Simulation summary

compound	symmetry	case	theory	remark	result	experimental value
LiBiSe2	R-3m	-	AFQMC on cohesion (with the RPA's size correction)	-	atomisation energy per atom calculated with AFQMC 3.19 eV/atom; relative correlation contribution to the cohesive energy 59 %	-
MnPd2Al6	I4/mmm	-	r2SCAN	the magnetic order is undecided	highest magnetic moment on any atom 3.08 Bohr magnetons; saturation magnetic polarisation J_s 0.00 T; magnitude of the spin polarization at the Fermi level 0.00 %; magnetic energy difference ΔE = E_other − E_FM (lowest-energy other order) -1 meV per magnetic atom	-
aluminum orthophosphate	P-43m	-	r2SCAN	-	bulk modulus B_0 242 GPa	AlPO4 (berlinite, P3121): bulk modulus 36 GPa (single crystal, isothermal, K' assumed 4, diamond anvil cell XRD)
P3O7	Pnma	-	r2SCAN+rVV10	-	modulus of elasticity in shear 41 GPa; Young's modulus (Y) 94 GPa	-
Cs(N2O3)(NO3)	P1	-	r2SCAN	-	net magnetic moment μ 0.0 μB per atom	-
MgBe3O4	Cmc21	-	HSE06	-	net magnetic moment μ 0.0 μB per atom	-
InGaSnGe2Te	Pmma	(112) surface plane	r2SCAN+rVV10	-	workfunction 4.4 eV	-
CoRhBi2	P-3m1	-	r2SCAN+rVV10	-	net magnetic moment μ 0.4 μB per atom	-
Fe3WO6	R-3	-	r2SCAN+U	the magnetic order is undecided	net magnetic moment μ 0.0 μB per atom	-
Y2Zr2O2N2I3F	Pmmn	-	an optimally tuned hybrid (PBE-based, with a spin-orbit correction)	-	theoretical difference between the minimum direct gap and the fundamental gap with the optimally tuned hybrid functional 0.00 eV	-
Ti2Co3RhSn2	Pn-3m	(111) surface plane	r2SCAN	-	surface energy σ 2.4 J/m2	-
AgAsSe	Pnma	-	r2SCAN+rVV10	-	formation energy -0.1 eV/atom	-
RuNb2O5	P-1	-	r2SCAN	-	formation energy -2.5 eV/atom	-
scandium(III) oxide	R-3c	-	r2SCAN	-	theoretical energy gap 4.8 eV	Sc2O3 (Ia-3): optical gap 5.65 eV (polycrystal, Tauc analysis of the UV absorption edge)
SrCoPd	P4mm	-	r2SCAN	-	formation energy -0.3 eV/atom	-
VCr2Cu	P21/m	-	r2SCAN	-	formation energy 0.0 eV/atom	-
AgMo(PO4)F2	P21/c	-	r2SCAN+rVV10	-	volume 13 Å3/atom	-
Ti6Mo2Ge	R-3	(10-11) surface plane	r2SCAN	-	workfunction 3.8 eV	-
AlCr7O12	R-3	-	r2SCAN+U	-	ρ 5.06 g/cm^3; energy relative to competing phases 6 meV/atom	-
HfZrSn2O6	Pc	-	r2SCAN+rVV10	-	ρ 6.52 g/cm^3; energy relative to competing phases 70 meV/atom; E_coh per atom 6.48 eV/atom	-
Fe2MoO6	Aea2	-	r2SCAN+U	-	net magnetic moment μ 0.0 μB per atom	-
SnSiF	P2/c	-	r2SCAN+rVV10	-	ρ 4.69 g/cm^3; energy relative to competing phases 92 meV/atom; E_coh per atom 4.38 eV/atom; DOS(E_F) 0.19 per eV per atom	-
Sc2GaTiO6	R-3	-	HSE06	-	theoretical direct band gap 4.38 eV; ρ 3.96 g/cm^3	-
Al3O4	P-3m1	-	r2SCAN	-	formation energy -2.8 eV/atom	-